Simulation summary

crystal	space group	case	theory	remark	result	expt.
PbZnSSe	P4/mmm	-	PBEsol	-	near-Fermi-level density of states (DOS, window half-width ≈ 0.2 eV) 0.215 states/eV per atom; average electron speed at the Fermi level 7.226 10⁵ m/s	-
GeSi2O6	No. 5	uniaxial [001] strain of -1.5%	PBE	-	unit-cell edge length a 8.849 Å; lattice constant b 5.016 Å; unit-cell edge length c 5.492 Å; mass density 3.063 g/cm³; mean NN distance 1.644 Å; minimum first-shell distance around Ge 1.751 Å	-
TaC	P63mc	on the lattice of TaN	r2SCAN	-	near-Fermi-level density of states (DOS, window half-width ≈ 0.2 eV) 0.686 states/eV per atom; average electron speed at the Fermi level 4.154 10⁵ m/s	-
ordered Al0.5In0.5As0.5Sb0.5	No. 25	cell parameters taken from AlInPSb	MACE-MPA-0 (machine-learned potential)	without LO-TO splitting	highest optical phonon frequency at Γ 336 cm^-1	-
CdZn2O3	No. 8	under +2.25% shear between [100] and [010]	PBEsol	-	strain energy per atom 0.555 meV atom⁻¹; shearing stress 0.595 GPa	-
TaVMoO8	No. 1	P1-type order, 100% pairs of dissimilar atoms	PBEsol	-	heat of formation -2.35 eV per atom	-
CuPt-ordered In0.5Al0.5P	No. 160	-	HSE06@PBE	-	theoretical minimum direct energy gap 2.385 eV	In0.5Al0.5P (alloy, F-43m): smallest direct gap = 2.69 eV (film, 5 K)
PbSrNb2O6	No. 123	-	MACE-MPA-0 (machine-learned potential)	-	heat of formation -2.50 eV per atom	-
zirconium germanate	No. 65	-	PBE+U	-	polycrystalline transverse sound velocity 4.317 km/s; θD from elastic constants 635.2 K	-
BiSbSTe2	-	2D form, isotropic in-plane strain of +4.5%	MACE-MPA-0+D3(BJ) (machine-learned potential)	-	strain energy per atom 24.25 meV atom⁻¹; average in-plane stress (tensile positive) 2.661 N/m	-
CaSn2Pb	No. 123	-	PBE	-	mass density 7.080 g/cm³; mean NN distance 3.425 Å; unit-cell edge length a 4.843 Å; unit-cell edge length c 4.847 Å; mean bond length between the Ca site and its 12 nearest neighbours 3.425 Å	-
ordered Si0.5Ge0.2Sn0.3	No. 160	-	PET-OMat-S (machine-learned potential)	-	volume 25.3 Å^3/atom	-
L10 FePd	P4/mmm	-	AM05	-	magnetization M 1.62 μB/atom	Fe0.5Pd0.5 (alloy, Fm-3m): saturation moment per atom = 1.586 μB
HfTi2O6	No. 5	-	LAK	doubtful: it includes the strain energy of another functional's geometry	heat of formation -3.37 eV per atom	-
SnSi2Ge3	No. 8	Cm ordering	PET-OMAD-S (machine-learned potential)	-	volume 23.4 Å^3/atom	-
spinel germanium nitride	-	-	revTPSS	doubtful	harmonic average of the effective mass of holes over crystal directions 0.907 m₀	-
NbMoS3Se	P3m1	at 1.5 GPa	optB88-vdW	-	volume 19.1 Å^3/atom	-
B2 IrAl	-	-	rev-vdW-DF2	-	volume 13.6 Å^3/atom	-
YSc2AlN4	No. 66	-	PBEsol	doubtful: it includes the strain energy of another functional's geometry	total-energy difference E − E(ordered I4/mmm) 21.49 meV atom⁻¹	-
Ti4PdNi3Si4	No. 6	-	optB86b-vdW	doubtful: it includes the strain energy of another functional's geometry	heat of formation -0.84 eV per atom	-
Cu2WS2Se2	-	sheet, +1.6% biaxial strain in its plane	HSEsol	doubtful: the step to a band edge, which was taken from another method's bands, may not hold here	theoretical VBM–CBM gap 2.19 eV	-
lead sulfide	No. 63	-	HSE06@PBE	doubtful	theoretical minimum direct energy gap 1.549 eV	PbS (rocksalt, Fm-3m): smallest direct gap = 0.41 eV (300 K)
Mg4AsI5	No. 189	-	SevenNet-l3i5 (machine-learned potential)	-	elastic constant C44 13.83 GPa; ν_VRH 0.371	-
NiBNP	No. 187	(0001) plane strained biaxially by +2.4%	r2SCAN	doubtful	average electron speed at the Fermi level 2.851 10⁵ m/s	-